crystal; space group; functional; volume per atom [Å³ per atom]; experiment
YZnAsO; P4/nmm, #129; r²SCAN+rVV10; 17.0; -
Sc6FeAs2; P-62m; r2SCAN meta-GGA; 20.0; -
Ca3Al2As4; C2/c, #15; GGA-PBEsol; 23.6; -
Ca3Cd4Sn4; Immm, #71; r²SCAN+rVV10; 26.2; -
Er4Pb2C; I4/mmm, #139; r2SCAN meta-GGA; 25.5; -
SrRhTeO6; P312; r2SCAN meta-GGA; 14.1; -
B2CS; P-4m2, #115; r²SCAN+rVV10; 8.8; -
BaCo2P2; I4/mmm; r2SCAN meta-GGA; 17.9; -
rock-salt lanthanum nitride; -; r2SCAN meta-GGA; 18.7; volume = 18.30 Å³/atom (diffraction)
Sc3AlC4; Immm; r2SCAN meta-GGA; 11.6; -
Sc5Sb3S; P63/mcm, #193; r²SCAN+rVV10; 21.1; -
LaI4; P-1, #2; r²SCAN+rVV10; 43.2; -
Sc3Sb2Te; Immm, #71; r2SCAN meta-GGA; 25.5; -
Zn2GeTe4; I-4, #82; HSE06 hybrid DFT; 30.4; -
Ti7Ta(CO3)16; P-1, #2; r2SCAN meta-GGA; 11.9; -
CdSb4Se7; C2/m, #12; r²SCAN+rVV10; 27.2; -